{"formula": "pentaerythritol (C5H12O4)", "xc": "DFT-HSE06", "theoretical energy band gap [eV]": 6.91}
{"formula": "Pb7S5Se2", "sg": "R-3m", "xc": "TM", "theoretical energy band gap [eV]": 0.43}
{"formula": "Fe2ZnSi", "sg": "P4/mmm", "case": "+3% uniaxial strain along [001]", "xc": "LDA (VWN)", "theoretical energy band gap [eV]": 0.00}
{"formula": "Hf2CAs", "sg": "P63/mmc", "case": "-1% biaxial strain in the (0001) plane", "xc": "HISS", "theoretical energy band gap [eV]": 0.00}
{"formula": "magnesium lead zinc telluride Mg2PbZn2Te5", "sg": "I-4m2", "xc": "DFT-PBEsol", "theoretical energy band gap [eV]": 0.98}
{"formula": "iridium iodide IrI3", "sg": "R-3", "xc": "rVV10", "theoretical energy band gap [eV]": 1.10, "measured": "IrI3 (C2/m): band gap = 1.49 eV (powder, 295 K, diffuse reflectance)"}
{"formula": "Ti2SiGeO8", "sg": "I-4m2", "xc": "DFT-r2SCAN", "theoretical energy band gap [eV]": 3.09}
{"formula": "magnesium lanthanum zirconium oxide MgLa2ZrO6", "sg": "R-3", "case": "+1.5% biaxial strain in the (0001) plane", "xc": "WC", "theoretical energy band gap [eV]": 4.13}
{"formula": "V-Pt compound V5Pt", "sg": "C2/m", "xc": "OFR2", "theoretical energy band gap [eV]": 0.00}
{"formula": "hafnium zirconium oxide Hf3ZrO8", "sg": "P-4m2", "case": "-2% biaxial strain in the (001) plane", "xc": "GLLB-SC", "theoretical energy band gap [eV]": 7.72}
{"formula": "Mg-Co-Sn compound Mg2CoSn", "sg": "P63/mmc", "xc": "MVS", "theoretical energy band gap [eV]": 0.00}
{"formula": "TiGeSe", "sg": "P4/nmm", "case": "+1% uniaxial strain along [100], other dimensions held", "xc": "WC", "theoretical energy band gap [eV]": 0.00}
{"formula": "Ti3Br2Cl4", "sg": "P3m1", "case": "on the lattice of Zr3Br2Cl4", "xc": "GW (G₀W₀@HSE06)", "theoretical energy band gap [eV]": 0.97}
{"formula": "C8H8OS2", "sg": "P-1", "xc": "HSE06+D3", "theoretical energy band gap [eV]": 2.85}
{"formula": "Cs4Ca4AsPSb2", "sg": "Aem2", "case": "at 3 GPa", "xc": "DFT-HSE06", "theoretical energy band gap [eV]": 2.39}
{"formula": "MoSi", "sg": "P213", "xc": "DFT-HSE06", "theoretical energy band gap [eV]": 0.00}
{"formula": "D03 Mn3Ga", "xc": "DFT-HSE06", "theoretical energy band gap [eV]": 0.00, "measured": "Mn3Ga (tetragonal DO22, I4/mmm): band gap = 0 eV (a metal, no gap)"}
{"formula": "C18H14O2Se2", "sg": "P-1", "case": "-1.5% biaxial strain in the (010) plane", "xc": "HSE06+D3(BJ)", "theoretical energy band gap [eV]": 1.01}
{"formula": "copper mercury aluminum telluride CuHgAlTe3", "sg": "Cm", "xc": "M06-SX", "theoretical energy band gap [eV]": 1.29}
{"formula": "LaTeSe2O", "sg": "P4/nmm", "xc": "r2SCAN+rVV10", "theoretical energy band gap [eV]": 0.00}
{"formula": "cadmium iodide CdI3", "sg": "C2", "xc": "optB88-vdW", "theoretical energy band gap [eV]": 1.85}
{"formula": "Pb2Mg5S4Se3", "sg": "R3m", "case": "on the lattice of Hg2Mg5S4Se3", "xc": "DFT-r2SCAN", "theoretical energy band gap [eV]": 1.27}
{"formula": "indium sulfide In6S7", "sg": "P21/m", "case": "-2.25% biaxial strain in the (010) plane", "xc": "PBE0", "remark": "doubtful", "theoretical energy band gap [eV]": 1.23, "measured": "unstrained In6S7 (P21/m): band gap = 0.75 eV (intrinsic dark conductivity)"}
{"formula": "V8W", "sg": "I4/mmm", "xc": "DFT-HSE06", "theoretical energy band gap [eV]": 0.00}
{"formula": "YCuP2Te6", "sg": "P-31c", "xc": "HSE06+D3(BJ)", "theoretical energy band gap [eV]": 0.83}
{"formula": "FeGeO3", "sg": "Cmcm", "xc": "DFT-r2SCAN", "theoretical energy band gap [eV]": 0.00}
{"formula": "Ag2CuSiSe4", "sg": "I-42m", "xc": "optPBE-vdW", "theoretical energy band gap [eV]": 0.00}
{"formula": "scandium zinc cadmium silicide Sc6Zn4CdSi", "sg": "Cmmm", "xc": "r2SCAN+SOC", "theoretical energy band gap [eV]": 0.00}
{"formula": "barium hafnium tantalum oxide Ba2HfTaO6", "sg": "P4/mmm", "xc": "DFT-PBEsol", "theoretical energy band gap [eV]": 0.00}
{"formula": "In4PbGe3Te4", "sg": "Pm", "case": "+2.25% biaxial strain in the (001) plane", "xc": "rVV10", "theoretical energy band gap [eV]": 0.00}
{"formula": "Sr4AuZn3", "sg": "Pmm2", "case": "-3% biaxial strain in the (001) plane, other dimensions held", "xc": "HISS+SOC", "theoretical energy band gap [eV]": 0.00}
{"formula": "C2H4Sb4", "sg": "P21/c", "xc": "vdW-DF-cx", "theoretical energy band gap [eV]": 0.00}